Simulation summary

Calculations on MoW4Si in P4/nmm with DFT-r2SCAN yield a V/N of 15.2 A^3/atom.
Calculations on Rh2SbTe6 in R-3 with r2SCAN+rVV10 yield a V/N of 26.3 A^3/atom.
With DFT-r2SCAN, we obtain for antiperovskite Ca3SnO in Pm-3m a V/N of 22.4 A^3/atom. As measured, Ca3SnO (Pm-3m) has a volume of 22.59 Å³/atom (diffraction).
With DFT-r2SCAN, we obtain for CdTh5S4 in R-3m a V/N of 25.2 A^3/atom.
Calculations on WBi2Te5 in P1 with r2SCAN+rVV10 yield a V/N of 32.0 A^3/atom.
Calculations on Y2TiN2 in P21/m with DFT-r2SCAN yield a V/N of 16.2 A^3/atom.
With r2SCAN+rVV10, we obtain for RuBi2O5 in Pnma a V/N of 15.3 A^3/atom.
With DFT-r2SCAN, we obtain for Y7B3 in Cmcm a V/N of 23.9 A^3/atom.
With DFT-HSE06, we obtain for TiCuLa2O6 in P21/m a V/N of 12.3 A^3/atom.
With DFT-r2SCAN, we obtain for ZnLaO2 in C2/m a V/N of 17.1 A^3/atom.
Calculations on CoMgCuO3 in P3m1 with r2SCAN+U yield a V/N of 10.6 A^3/atom.
With DFT-PBEsol, we obtain for Re2MnB in Cmcm a V/N of 11.3 A^3/atom.